Rb3BiSe4 (space group I-43m) by HSE06 => cell volume per atom 37.7 Å³ per atom
Mg2STe (space group P3m1) by PBEsol => cell volume per atom 27.5 Å³ per atom
Zn2GeSiN4 (space group I-4) by r2SCAN => cell volume per atom 10.8 Å³ per atom
ZnBi2SnO6 (space group R3) by r²SCAN+D3(BJ)-ATM => cell volume per atom 13.3 Å³ per atom
GdYBi (space group I4/mmm) by HSE06 => cell volume per atom 29.9 Å³ per atom
MgZnO2 (space group R3m), -0.5% biaxial strain in the (0001) plane by PET-OMAD-S (machine-learned potential) => cell volume per atom 11.8 Å³ per atom
ZrCu2In (space group Fm-3m) by PBEsol => cell volume per atom 15.9 Å³ per atom; vs measured: volume = 16.15 Å³/atom (diffraction)
Ba3SrGe2Se8 (space group Pm) by SG4 => cell volume per atom 29.3 Å³ per atom
Ag3BiSe4 (space group C2/m) by LDA => cell volume per atom 21.8 Å³ per atom
ScZrRhCu (space group F-43m), +0.75% biaxial strain in the (001) plane by r2SCAN => cell volume per atom 17.3 Å³ per atom
CsLiSnBr4Cl2 (space group C2) by r2SCAN => cell volume per atom 36.0 Å³ per atom
Al4NP2As (space group Pm) by PET-MAD-S 1.6 (machine-learned potential) => cell volume per atom 18.1 Å³ per atom
MnPd2In (space group Fm-3m), -1.5% biaxial strain in the (001) plane by r2SCAN => cell volume per atom 16.2 Å³ per atom
Ca2AsSb2 (space group Immm) by r2SCAN => cell volume per atom 27.3 Å³ per atom
Nb3Mo (space group Fm-3m) by PET-MAD-S 1.6 (machine-learned potential) => cell volume per atom 17.5 Å³ per atom
Mg5Se2Te3 (space group I-4m2), +0.8% uniaxial strain along [001] by optB88-vdW => cell volume per atom 30.8 Å³ per atom
HfNb2CN2 (space group Immm) by PBEsol => cell volume per atom 11.0 Å³ per atom
CeNI (space group P4/nmm) by vdW-DF2 => cell volume per atom 27.4 Å³ per atom
Au2Te2S (space group C2/m) by HISS+SOC => cell volume per atom 29.2 Å³ per atom
Ta2W2Mo (space group I4mm) by r²SCAN+SOC => cell volume per atom 16.5 Å³ per atom
RuIn3 (space group P42/mnm) by HSE06 => cell volume per atom 22.3 Å³ per atom
LiPtIn2 (space group Fm-3m) by PET-OMAD-S (machine-learned potential) => cell volume per atom 17.3 Å³ per atom
PbCd2Te3 (space group Cc) by HISS+SOC => cell volume per atom 37.9 Å³ per atom
VGeBi (space group I4mm) by PET-OMAD-S (machine-learned potential) => cell volume per atom 18.8 Å³ per atom
TaRh (space group P4/nmm) by HSE06 => cell volume per atom 16.0 Å³ per atom
chalcopyrite MgSiP2 by MS-B86bl => cell volume per atom 21.2 Å³ per atom; vs measured: volume = 20.65 Å³/atom (diffraction)
Ag2TaAsO6 (space group P-1) by SevenNet-l3i5 (machine-learned potential) => cell volume per atom 15.3 Å³ per atom
Ba2LuAsO6 (space group Fm-3m) by SevenNet-l3i5+D3(BJ) (machine-learned potential) => cell volume per atom 13.5 Å³ per atom
Hg2Cd3S4Se (space group R3m), +2% biaxial strain in the (0001) plane by PET-OMat-S (machine-learned potential) => cell volume per atom 27.9 Å³ per atom
LaNi2Ga2 (space group I4/mmm) by r2SCAN => cell volume per atom 17.6 Å³ per atom
HfCuGa (space group P-6m2) by PBEsol => cell volume per atom 15.8 Å³ per atom
Ge2C3 (space group C2/m) by r2SCAN => cell volume per atom 10.8 Å³ per atom